First-principles data

compound  space group  theory  cell volume per atom [A^3/atom]  lab value
Si  P42/ncm  LAK  21  Si (Fd-3m): volume 20.02 Å³/atom (diffraction)
tetragonal Dy$_3$Tl$_2$  P4/mbm  PBE  29  -
monoclinic NiGaVO$_5$  C2/c  r2SCAN+U  12  -
Li3SbO4  P-1  r2SCAN  9  Li3SbO4 (P2/c): volume 9.49 Å³/atom (293 K, diffraction)
orthorhombic TaPt  Cmcm  PBE  17  -
tetragonal Rb$_2$O  P4/nmm  r2SCAN  25  Rb2O (Fm-3m): volume 25.52 Å³/atom (diffraction)
tetragonal RbLaSi(CN$_2$)$_4$  I-4  r2SCAN  17  -
tetragonal BaPbTi$_2$O$_6$  I4mm  PBE  14  -
monoclinic Ba$_2$Ag$_2$PdS$_4$  C2/m  r2SCAN+rVV10  28  -
tetragonal NaAgWO$_4$  P4$_1$22  HSE06  14  -
tetragonal Sc$_3$W$_{15}$In$_2$  P4/mmm  PBE  18  -
tetragonal CsLiCrO$_4$  I-4  r2SCAN  18  -
cubic Mn$_3$FeSi  P2$_1$3  r2SCAN  13  -
monoclinic CsUVO$_6$  P2$_1$/c  r2SCAN  18  volume 17.35 Å³/atom (diffraction)
NaFe2OF5  Imm2  PBE+U  13  -
HfSnO4  I41/a  HSE06+D3  11  -
TlSrF3  R-3m  r2SCAN  20  -
Li3PrSb2  P-3m1  r2SCAN+rVV10  22  -
tetragonal Cd$_2$AuInTe$_4$  I-42m  r2SCAN+rVV10  34  -
monoclinic La$_2$ScGaO$_6$  P2$_1$/c  r2SCANh  12  -
K2PdAs2  Cmcm  PBE  29  -
orthorhombic Na$_2$H(OH)  Pmn2$_1$  PBE  15  -
monoclinic Pb$_2$CdTeO$_6$  P2$_1$/c  r2SCAN  14  -
tetragonal Ba$_2$AuScO$_4$  P4/mmm  r2SCAN  18  -
tetragonal RbCl$_3$  P4/mmm  r2SCAN+rVV10  39  -
orthorhombic MnFe$_2$S$_4$  Imma  r2SCAN  18  -
rhombohedral NaTiS$_2$  R-3m  r2SCAN  18  -
hexagonal YTl$_3$  P6$_3$/mmc  r2SCAN  27  YTl3 (Pm-3m): volume 25.71 Å³/atom (diffraction)
O3-LiVO$_2$  -  r2SCAN  9  -
delafossite CuTaN$_2$  -  r2SCANh  12  volume 12.38 Å³/atom (293 K, diffraction)
tetragonal Mn$_2$BeB$_2$  I4$_1$/amd  r2SCAN  8  -
orthorhombic BaSiO$_3$  Pnma  PBE  17  -